DFT results

r2SCAN meta-GGA predicts that CsBaSrReO6 (space group Pc) has a total magnetic moment per atom of 0.0 μB/atom.
r²SCAN+rVV10 predicts that GdO2H2Cl (space group P2_1/m) has a total magnetic moment per atom of 0.0 μB/atom.
r2SCAN meta-GGA gives Bi2Cu3S5 (space group R-3m) a total magnetic moment per atom of 0.0 μB/atom.
r²SCAN+rVV10 predicts that W2Te3Se (space group P-1) has a total magnetic moment per atom of 0.0 μB/atom.
As measured, CrCl3 (rhombohedral low-temperature phase, R-3) has a saturation moment per atom of 0.75 μB (in a saturating field, 2 K, magnetization). DFT (PBE) predicts that chromic chloride (CrCl3) (space group R-3) has a total magnetic moment per atom of 0.8 μB/atom.
r²SCAN+rVV10 predicts that TlFe2S2 (space group Cmmm) has a total magnetic moment per atom of 0.0 μB/atom.
r2SCAN meta-GGA predicts that In2LuGdLi4 (space group P4/mmm) has a total magnetic moment per atom of 0.0 μB/atom.
r2SCAN meta-GGA gives ZrBeN2 (space group Pnma) a total magnetic moment per atom of 0.0 μB/atom.
r2SCAN meta-GGA gives AlInZn2O5 (space group P6_3mc) a total magnetic moment per atom of 0.0 μB/atom.
r²SCAN+rVV10 gives Rb2CoF4 (space group I4/mmm) a total magnetic moment per atom of 0.0 μB/atom.
DFT (PBE) predicts that HgCs3I5 (space group I4/mcm) has a total magnetic moment per atom of 0.0 μB/atom.
DFT (PBE) gives LuCsO2 (space group P4/nmm) a total magnetic moment per atom of 0.0 μB/atom.
DFT (PBE) predicts that Pb2Sb4Te2Se3 (space group R-3m) has a total magnetic moment per atom of 0.0 μB/atom.
r2SCAN meta-GGA predicts that PtNiO2 (space group P6_3/mmc) has a total magnetic moment per atom of 0.3 μB/atom.
DFT (PBEsol) predicts that zirconium monosilicide (ZrSi) (space group Pnma) has a total magnetic moment per atom of 0.0 μB/atom.
DFT (PBE) predicts that lithium hexafluorostannate (Li2SnF6) (space group P4_2/mnm) has a total magnetic moment per atom of 0.0 μB/atom.